DFT results

[DFT-PBEsol] Cr₃Zn₃O₈ (space group R-3m), parallel spins: volume = 10.3 Å³ per atom
[hybrid DFT (HSE06)] CoCuAs (space group P4/nmm): spin polarisation near the Fermi level = 35.33 %, largest spin moment on one atom = 1.822 μB
[DFT (r2SCAN)] cubic TaC, -3.6% isotropic strain within the (111) plane: volume = 10.6 Å³ per atom [experiment: unstrained TaC (Fm-3m): volume = 11.04 Å³/atom (diffraction)]
[DFT (r2SCAN)] Ta₃W₂ (space group C2/m): density = 17.75 g/cm³, mean distance to the nearest neighbour = 2.766 Å, lattice constant a = 13.35 Å, lattice constant b = 4.557 Å, lattice constant c = 5.659 Å, β of the conventional cell = 98.45 °
[DFT (r2SCAN)] YRu₃AlSn (space group P6₃/mmc), +1.2% isotropic strain within the (0001) plane: lattice constant a = 5.649 Å, lattice constant c = 8.004 Å, density = 8.074 g/cm³, mean distance to the nearest neighbour = 2.695 Å, shortest distance from Y to its first shell of neighbours = 3.262 Å, longest distance from Y to its first shell of neighbours = 3.462 Å
[PET-OMAD-S (machine-learned potential)] Mg₄CuGa (space group I422), +0.8% isotropic strain within the (110) plane: energy relative to the unstrained cell = 0.572 meV/atom, mean in-plane stress, positive in tension = 0.661 GPa
[DFT (r2SCAN)] GeTeF6 (space group R-3), at 5 GPa: volume = 14.0 Å³ per atom
[optPBE-vdW] FePt₂Zn (space group Pmmm), UUD spin structure: net magnetic moment = 0.29 μB per atom
[EAM (force field)] B19 TiAu: volume = 17.9 Å³ per atom [experiment: TiAu (Pm-3m): volume = 17.23 Å³/atom (diffraction)]
[DFT-PBEsol] ordered Al₀.₈Ga₀.₂As (space group I-4) (remark: doubtful): mean electron effective mass = 0.32 electron masses
[DFT (r2SCAN)] SnSeS (space group P4/mbm): calculated band gap = 0.00 eV [experiment: SnSeS (alloy, P-3m1): band gap = 1.59 eV (nanostructure, diffuse reflectance)]
[DFT-PBEsol] ZrNb₂VN₄ (space group P2/m), spin-restricted: volume = 10.3 Å³ per atom
[AM05] TaMo₂ (space group P6₃/mmc): density of states within about 0.4 eV of the Fermi level = 0.973 states/eV per atom
[hybrid DFT (HSE06)] ZnRhF6 (space group R-3): calculated band gap = 2.17 eV
[DFT (r2SCAN)] double perovskite Ba₂MgUO₆, (111)-plane biaxial strain: +3%, cell clamped out of plane: lowest optical phonon at the zone centre (negative if imaginary) = -47.63 cm⁻¹, mean electronic relative permittivity = 3.999, long-wavelength refractive index (mean over directions) = 2.000, birefringence (extraordinary less ordinary index) = -0.007
[PBEsol+SOC] Ca₂LaRuO₆ (space group P-1): calculated band gap = 0.15 eV
[GW (G0W0 from r2SCAN)] Ti₅Pt₃Ni₂Ge₅ (space group C2): calculated smallest direct gap = 1.254 eV
[HSE06+D3] CO2 (space group Pnma), started as Pna21: density = 1.592 g/cm³, mean distance to the nearest neighbour = 1.162 Å, lattice constant b = 5.293 Å, lattice constant c = 3.788 Å, shortest distance from C to another atom = 1.162 Å [experiment: CO2 (solid, Pa-3): density = 1.56 g/cm³ (solid)]
[hybrid DFT (HSE06)] Al₃B₂Sb₅ (space group I-4m2), -1.5% isotropic strain within the (001) plane: strain normal to the (001) plane = 1.145 %
[DFT-PBEsol] GaBP₂ (space group R3m): shear modulus (Hill average) = 77.61 GPa, Young's modulus (Hill average) = 189.0 GPa, elastic constant C11 = 210.8 GPa, elastic constant C12 = 53.53 GPa, elastic constant C13 = 50.28 GPa
[hybrid DFT (HSE06)] Sc₃TiSn₂N₂ (space group P3m1), -0.8% isotropic strain within the (0001) plane: density of states within about 0.2 eV of the Fermi level = 0.299 states/eV per atom, energy relative to the unstrained cell = 1.939 meV/atom, mean in-plane stress, positive in tension = -2.473 GPa
[DFT (LDA)] HRhS2 (space group Pmn21): calculated band gap = 0.25 eV
[DFT (r2SCAN)] Ca2SiTe4 (space group Imma), Imma order with 62% unlike pairs (remark: doubtful: it includes the strain energy of another functional's geometry): formation energy = -0.69 eV per atom
[DFT (r2SCAN)] HfFeZn4 (space group F-43m): formation energy = -0.03 eV per atom
[DFT (LDA)] CrRh3 (space group Pm-3m), +2% biaxial strain in the (001) plane: volume = 13.1 Å³ per atom
[DFT-PBEsol] Nb10Ga7 (space group P-31m): bulk modulus = 174 GPa
[r2SCAN+rVV10] Co2Ga2Se5 (space group P-3m1), at 3 GPa: volume = 19.4 Å³ per atom
[WC] Ca₂ScO₃F (space group P4/nmm), lattice fixed to that of Sr₂ScO₃F: calculated band gap = 3.02 eV
[rVV10] NpRu₂ (space group Fd-3m) (remark: doubtful): formation energy = -0.14 eV per atom
[LAK] Ga3Al2P4As (space group R3m): mean electron effective mass = 0.39 electron masses
[DFT-PBEsol] Cu₆AuSn (space group P-6m2): volume = 13.3 Å³ per atom
[MACE-MPA-0 (machine-learned potential)] CdTa₂O₆ (space group C2/m) (remark: without LO-TO splitting): highest zone-center phonon frequency = 809 cm⁻¹